Simulation summary

Ti₈CN₃ (C222), +3.6% (001) biaxial strain, out-of-plane dimension fixed
functional: MS2
N(E) within ~0.4 eV of EF: 0.532 states/eV per atom

BeCl₂ (beryllium dichloride) (P3̄m1)
functional: PBE+D3(BJ)
density: 2.562 g/cm³
mean distance to the closest neighbouring atom: 2.248 Å
unit cell dimension a: 3.231 Å
unit cell dimension c: 5.731 Å
shortest distance between beryllium and a neighbouring atom: 2.248 Å
measured: BeCl2 (phase not stated): density 1.89 g/cm³

YSc₂N₃ (yttrium scandium nitride) (P3̄m1)
functional: PBEsol
remark: doubtful
Hill shear modulus: 147.1 GPa
VRH-averaged elastic modulus E: 352.7 GPa
elastic stiffness coefficient c11: 387.1 GPa
elastic stiffness coefficient c12: 99.94 GPa
elastic stiffness coefficient c13: 95.90 GPa
elastic stiffness coefficient c33: 401.7 GPa

Rb₂MoO₄ (dirubidium molybdate) (Fd3̄m)
functional: HSE06@PBE
computed VBM–CBM gap: 6.35 eV

2H-WSSe, (0001) biaxial strain, ε = -1%
functional: LDA
hole effective mass mh* harmonically averaged over directions: 0.625 mₑ

BaSrHf₂O₆ (barium strontium hafnium oxide) (P4/mmm), (001) biaxial strain, ε = +0.8%
functional: PBE
ε⊥ (normal to the (001) plane): -0.357 %

GeSi2O6 (C222), +0.8% biaxial strain in the (010) plane
functional: PBEsol
computed minimum direct energy gap: 4.425 eV

NbN (niobium(III) nitride) (P6₃mc)
functional: WC
remark: doubtful: it includes the strain energy of another functional's geometry
ΔE relative to the B1 phase: 262.2 meV per atom

LuFe₆Ge₃Si₃ (P6̄m2), magnetic moments reversed on every other (0001) plane
functional: AM05
computed VBM–CBM gap: 0.00 eV

tetragonal barium titanium oxide (P4mm), same cell size and shape as PbTiO₃
functional: AM05
remark: doubtful: it relaxed to a cell whose proportions differ from the given one's by over 8%
hole effective mass mh* harmonically averaged over directions: 1.389 mₑ

FeP (Pnma), on the lattice of FeAs
functional: PBE
mean distance to the closest neighbouring atom: 2.314 Å
average distance from the P site to its 6 nearest neighbors: 2.416 Å

BiCl₃ (bismuth(III) chloride), two-dimensional structure, biaxial in-plane strain ε = -2.4%
functional: PBEsol+D3
VBM depth below vacuum: 7.54 eV

MgSc2C2 (P-6m2), +1% biaxial strain in the (0001) plane, other dimensions held
functional: revTPSS
computed VBM–CBM gap: 0.00 eV

InGaO₃ II
functional: PET-MAD-S 1.6 (machine-learned potential)
softest optical mode frequency at q = 0 (negative if unstable): 88.34 cm^-1

RbKHo2S4 (C2/m)
functional: PBE
computed VBM–CBM gap: 0.41 eV

YSc₂InN₄ (yttrium scandium indium nitride) (P2/m)
functional: HSE06
computed VBM–CBM gap: 1.87 eV

InAg₃O₂ (indium silver oxide) (Pmma)
functional: revPBE
cell volume per atom: 20.6 Å³/atom

LuN (lutetium(III) nitride) (Fm3̄m)
functional: PBEsol
remark: without LO-TO splitting
highest phonon wavenumber at q = 0 (without LO–TO splitting): 220 cm^-1
measured: LuN (Fm-3m): highest zone-centre phonon 273 cm⁻¹ (film, far-infrared FTIR)

intermetallic RuCoAl₂ (P4/mmm)
functional: PBEsol
N(E) within ~0.2 eV of EF: 0.551 states/eV per atom
mean magnitude of the group velocity on the Fermi surface: 4.036 10⁵ m/s

Bi₂RuFeO₆ (bismuth ruthenium iron oxide) (R3)
functional: MACE-MPA-0 (machine-learned potential)
remark: not the ground state
cell volume per atom: 13.0 Å³/atom

Bi2FeAlO6 (R3), +3% uniaxial strain along [0001], other dimensions held
functional: PBE
total magnetic moment per atom: 0.50 Bohr magnetons per atom

ordered MoS₁.₅Se₀.₅ (P3m1), pressure: 1.5 GPa
functional: HSE06@PBE
computed minimum direct energy gap: 1.810 eV

MnNbSb2 (P-3m1)
functional: PET-OMat-S (machine-learned potential)
formation energy: -0.04 eV per atom

Hf2WTiO8 (Pm), -2.4% biaxial strain in the (001) plane
functional: r2SCAN
total magnetic moment per atom: 0.12 Bohr magnetons per atom

Al₃B₃N₅Sb (Amm2)
functional: r2SCAN
density: 3.113 g/cm³
mean distance to the closest neighbouring atom: 1.649 Å
unit cell dimension a: 5.463 Å
length of lattice vector b: 2.709 Å
unit cell dimension c: 22.00 Å
average distance from the Sb site to its 3 nearest neighbors: 2.704 Å

InFeO₃ (indium iron oxide) (P6₃/mmc), (0001) biaxial strain, ε = -3%
functional: PBEsol
computed VBM–CBM gap: 0.00 eV

Au₃In₅Sn₃Sb (gold indium tin antimonide) (Amm2)
functional: PBEsol
unit cell dimension a: 4.639 Å
length of lattice vector b: 9.768 Å
unit cell dimension c: 13.53 Å
density: 8.899 g/cm³
mean distance to the closest neighbouring atom: 2.853 Å
smallest first-neighbour distance of antimony: 3.051 Å

Li₂FeTe₂ (lithium iron telluride) (P4̄m2)
functional: PBE
remark: not the ground state; doubtful
total magnetic moment per atom: 0.80 Bohr magnetons per atom

CuBiO₃ (copper bismuth oxide) (R3̄c)
functional: PBE
cell volume per atom: 13.7 Å³/atom

Rb₂Al₂SO₃ (R3̄m)
functional: SevenNet-0 (machine-learned potential)
elastic stiffness coefficient c44: 19.16 GPa
VRH Poisson's ratio: 0.306
isotropic aggregate VP: 5.702 km/s
speed of sound (shear waves, polycrystal): 3.016 km/s
Debye characteristic temperature from elastic data: 367.1 K

ScYN₂ (scandium yttrium nitride) (P4/mmm)
functional: PET-MAD-S 1.6 (machine-learned potential)
remark: without LO-TO splitting
highest phonon wavenumber at q = 0 (without LO–TO splitting): 514 cm^-1

YBiMn₂O₇ (yttrium bismuth manganese oxide) (Imma)
functional: PBE+U
unit cell dimension a: 7.140 Å
length of lattice vector b: 7.206 Å
unit cell dimension c: 10.17 Å